## Li2SnCSiO7 (#11)
GGA-PBEsol results
volume per atom: 11.8 Å3/atom

## ordered Sn0.3Ge0.7 (#160)
PET-OMAD-S (machine-learned potential) results
remark: without LO-TO splitting
highest-frequency Γ mode without LO–TO splitting: 261 cm-1

## MnRuGa2 intermetallic (#123)
PET-OMat-S (machine-learned potential) results
formation energy: -0.19 eV atom⁻¹

## ZrTi3Ge4Si4 (C2)
r²SCAN results
formation energy: -0.44 eV atom⁻¹

## Sb2S3 (C2/m)
rev-vdW-DF2 results
computed direct gap E_g,dir: 0.800 eV
experiment: Sb2S3 (Pnma): smallest direct gap = 1.72 eV (single crystal, direct, optical absorption)

## magnesium chromium oxide (MgCr4O8) (#166)
GGA-PBEsol results
density: 4.392 g/cm^3
nearest-neighbor distance averaged over all atoms: 1.946 Å
unit cell dimension a: 5.813 Å
c: 13.96 Å
average nearest-neighbor distance at the 6-coordinate Cr site: 1.944 Å

## ordered AlP0.25As0.75 (#156)
GGA-PBE results
second-order elastic constant C13: 33.56 GPa
second-order elastic constant C33: 147.7 GPa
second-order elastic constant C44: 33.02 GPa
Poisson's ratio (Hill): 0.261
empirical-model Hv: 6.071 GPa
polycrystalline P-wave velocity: 6.136 km s⁻¹

## Li3Co4BiO8 (C2/m)
r²SCAN results
net spin moment: 0.00 Bohr magnetons per atom

## ordered Sn0.25Si0.75 (#51), under uniaxial strain of +1.5% in the [010] direction
GFN1-xTB (tight binding) results
strain energy: 1.520 meV atom⁻¹
uniaxial stress (tension positive): 1.285 GPa

## ordered Hg0.5Zn0.5S0.5Se0.5 (#160)
PET-OMAD-S (machine-learned potential) results
frequency of the lowest Γ-point optical mode (negative values denote imaginary frequencies): 33.51 cm-1

## ZrSiC2 (P3m1), -1.6% biaxial strain in the (0001) plane
GGA-PBEsol results
remark: doubtful
average ε_∞: 16.24
static refractive index n(0) averaged over directions: 4.029

## GeTiO3 (#99)
GGA-PBEsol results
remark: doubtful: it includes the strain energy of another functional's geometry
formation energy: -2.22 eV atom⁻¹

## Tl2Y2S3O (#6)
MS2 results
formation energy: -1.81 eV atom⁻¹

## rock-salt InN (#225), +1.5% (001) biaxial strain
GGA-PBEsol results
frequency of the lowest Γ-point optical mode (negative values denote imaginary frequencies): 218.5 cm-1

## MnFePt6 intermetallic (#123), using the MnFeNi6 cell parameters
GGA-PBE results
remark: doubtful
N(E) within ~0.2 eV of E_F: 0.981 states/eV per atom
spin polarisation in the vicinity of the Fermi level: -6.30 %
maximum atom-resolved spin moment: 3.121 μB

## rock-salt RbCl (#225), 6 GPa
GGA-PBE results
volume per atom: 29.9 Å3/atom
experiment: RbCl (Fm-3m) at ambient pressure: volume = 35.63 Å³/atom (diffraction)

## calcium zirconium oxide (CaZrO3) (#99)
SevenNet-0 (machine-learned potential) results
frequency of the lowest Γ-point optical mode (negative values denote imaginary frequencies): 77.41 cm-1

## Sc3Ga5BAl3N12 (#157), -2% (10-10) biaxial strain
GGA-PBEsol results
frequency of the lowest Γ-point optical mode (negative values denote imaginary frequencies): 82.70 cm-1

## iridium platinum nickel silicide (Ir2PtNiSi4) (#6), under uniaxial strain of +2.4% in the [100] direction
LAK results
volume per atom: 14.3 Å3/atom

## NiSi2 (Fm-3m), +2.4% biaxial strain in the (001) plane, other dimensions held
MACE-MPA-0 (machine-learned potential) results
remark: without LO-TO splitting
highest-frequency Γ mode without LO–TO splitting: 259 cm-1

## molybdenum cobalt silicide (MoCo2Si6) (#164), 5 GPa
GGA-PBE results
unit cell dimension a: 3.629 Å
c: 10.64 Å
density: 5.232 g/cm^3
nearest-neighbor distance averaged over all atoms: 2.290 Å

## gold hafnium sulfide (Au4HfS4) (#121)
GGA-PBE results
volume per atom: 23.3 Å3/atom

## Ca7La (P-6m2), -3% biaxial strain in the (0001) plane
WC results
N(E) within ~0.2 eV of E_F: 1.508 states/eV per atom
strain energy: 12.95 meV atom⁻¹
half-trace of the in-plane stress tensor (compression negative): -1.888 GPa

## rock-salt InAs (#225), +0.8% (111) biaxial strain
SevenNet-l3i5 (machine-learned potential) results
frequency of the lowest Γ-point optical mode (negative values denote imaginary frequencies): 48.87 cm-1